When diamond cubic Si (space group Fd-3m, #227) is calculated with GW (G0W0@PBE), the calculated smallest direct gap is 3.170 eV. As measured, Si (Fd-3m) has a smallest direct gap of 3.29 eV (single crystal, 300 K, low-field Schottky-barrier electroreflectance).

We ran PBEsol+D3 on wurtzite AlN (space group P63mc, #186) (biaxial ε∥ = -2%, (0001) plane) and found that its hole eff. mass (directional harmonic avg.) is 0.857 m0.

We ran PBE+D3 on GaAlSb2 (space group P-4m2) and found that its calculated smallest direct gap is 0.462 eV.

When ZrNbC (space group R3m, #160) is calculated with DFT (PBEsol), the Debye temperature ΘD from the average sound velocity is 329.4 K.

When NaLi2Sb (space group Fm-3m, #225) is calculated with DFT (r2SCAN), the ΔHf is -0.71 eV atom⁻¹.

When HfWC (space group P3m1, #156) is calculated with DFT (PBEsol), the C13 is 141.0 GPa, the C33 is 470.5 GPa, the C44 is 103.7 GPa, the isotropically averaged Drude plasma energy is 1.614 eV, the intraband plasma frequency ωp (E ∥ ab) is 1.577 eV and the intraband plasma energy for polarisation parallel to the c axis is 1.685 eV.

We ran DFT (PBE) on Al3P2Sb (space group I-4m2, #119) (fixed Ga3P2Sb cell) (remark: doubtful) and found that its hole eff. mass (directional harmonic avg.) is 0.263 m0.

When ZnSe (space group F-43m, #216) (fixed ZnS cell) is calculated with GW (G0W0@PBE), the calculated smallest direct gap is 3.131 eV. In experiments on unstrained ZnSe (wurtzite, P63mc), the band gap is 2.8 eV (0 K, direct).

We ran DFT (PBE) on rock-salt NbC (space group Fm-3m) and found that its electronic DOS in a window of about ±0.4 eV centered on the Fermi energy is 0.355 states/eV per atom.

We ran DFT (PBEsol) on FeAs2 (space group Pnnm) and found that its min. optical phonon freq. at Γ (imag. as negative) is 128.5 cm⁻¹, its directionally averaged lattice thermal conductivity κL at 300 K is 38.03 W/(m K) and its average lattice thermal conductivity of the isotopically pure crystal at 300 K is 38.27 W/(m K).

We ran DFT (PBEsol) on 1T-LiTiS2 and found that its ΔHf is -1.53 eV atom⁻¹.

When CaAuAs (space group F-43m) is calculated with PET-OMAD-S (machine-learned potential), the isotropic aggregate VP is 3.414 km/s, the vt (polycrystal) is 1.440 km/s and the Debye temperature ΘD from the average sound velocity is 171.2 K.